DFT results

GGA-PBEsol run on sodium lithium lead sulfide (NaLiPb₂S₃) [Cm] (remark: doubtful) finished: directional harmonic mean hole mass ⟨1/mh*⟩⁻¹ = 0.365 m_0
HSE run on ordered Mg₀.₅Zn₀.₅PbSe₂ [I4̄] finished: formation enthalpy = -0.73 eV per atom
PET-OMAD-S (machine-learned potential) run on Y-Sc-Ni-Zn compound Y₅ScNi₂Zn₄ [C2/m], +1% (001) biaxial strain finished: volume = 20.3 A^3/atom
BLYP run on magnesium nickel germanide (MgNiGe₂) [Cmcm] (remark: doubtful: it includes the strain energy of another functional's geometry) finished: formation enthalpy = -0.06 eV per atom
r²SCAN run on Pb-Bi compound Pb₃Bi₄ [P4̄3m], under 2 GPa finished: density of states N(E) averaged over approximately EF ± 0.2 eV = 0.299 states/eV per atom
LDA run on Al₂Cu₂Hf₂IrPt [P4̄m2] (remark: doubtful: it includes the strain energy of another functional's geometry) finished: formation enthalpy = -0.72 eV per atom
r²SCAN run on Hf-Ti-Ag compound HfTiAg₃ [P4mm] finished: calculated band gap Eg = 0.00 eV
r²SCAN run on Zr-Ta-V compound ZrTaV₄ [I4̄m2] finished: energy relative to the ordered Pmma structure = 16.77 meV/atom
PBEsol+DMFT run on Cr₂CuIO₆ [R3] finished: largest persistent d-electron local moment in the paramagnet = 2.901 μ_B, instantaneous d-shell moment (maximum over sites) = 3.041 μ_B
GGA-PBEsol run on Ru-Ir compound RuIr₃ [Pm3̄m], with the lattice vectors of FeIr₃ finished: K0 = 492 GPa [observed: unstrained Ir0.75Ru0.25 (alloy, Fm-3m): bulk modulus = 332 GPa (X-ray diffraction in a diamond anvil cell)]
GGA-PBEsol run on Ti-W-Co compound Ti₅WCo₄ [P4/mmm], under 4 GPa finished: calculated band gap Eg = 0.00 eV
r2SCAN+D3(BJ) run on Ag₂HgS₂Se₂Si [Fmm2] (remark: without LO-TO splitting) finished: highest phonon wavenumber at q = 0 (without LO–TO splitting) = 487 1/cm
DD-RSH-CAM run on tribromofluoromethane (CBr₃F) [Pnma], under 6 GPa finished: calculated band gap Eg = 5.78 eV
HSE run on tritin tetroxide (Sn₃O₄) [P2₁/c], +1.5% axial strain in the [001] direction finished: calculated band gap Eg = 2.43 eV [observed: Sn3O4 (P21/c): band gap = 2.61 eV (nanostructure, diffuse reflectance)]
optB88-vdW run on 4H-Si [P63/mmc] finished: G_VRH = 65.98 GPa, isotropic Young's modulus in the Voigt–Reuss–Hill (VRH) scheme = 158.2 GPa, elastic stiffness c11 = 183.8 GPa, elastic stiffness c12 = 46.67 GPa, elastic stiffness c13 = 31.29 GPa [observed: Si (Fd-3m): shear modulus = 65 GPa (single crystal, approximate), Young's modulus = 160 GPa (298 K)]
HSE run on CCrFe₂Sn [P4/mmm] (remark: doubtful) finished: formation enthalpy = 0.16 eV per atom
rVV10 run on C14H12N2S4 [P-1] (remark: doubtful) finished: directional harmonic mean hole mass ⟨1/mh*⟩⁻¹ = 4.456 m_0
optB88-vdW run on lithium uranium iron phosphide (LiUFe₄P₄) [Cmmm] finished: calculated band gap Eg = 0.00 eV
BEEF-vdW run on KN₃O₆Zn [R3] finished: formation enthalpy = -0.67 eV per atom
r²SCAN run on Ta-V-Cu compound TaV₃Cu₄ [Pmm2] finished: formation enthalpy = 0.10 eV per atom
GGA-PBEsol run on lithium lanthanum iron oxide (LiLa₂FeO₆) [R3̄], -3% (112̄0) biaxial strain, out-of-plane dimension fixed (remark: not the ground state) finished: maximum site-projected spin moment = 2.176 μ_B, energy relative to the unstrained structure = 21.90 meV/atom, mean in-plane normal stress in the tension-positive convention = -11.65 GPa
EAM (force field) run on A15 AuTa₃ [Pm3̄n] finished: K0 = 178 GPa
HSE run on molybdenum ditelluride (MoTe₂) [P6̄m2] finished: calculated band gap Eg = 1.29 eV [observed: MoTe2 (P63/mmc): band gap = 0.94 eV (room-temperature photoluminescence)]
MACE-MPA-0 (machine-learned potential) run on Ta-Ti-Nb-Fe compound Ta₄TiNbFe₂ [P4/mmm] finished: formation enthalpy = -0.08 eV per atom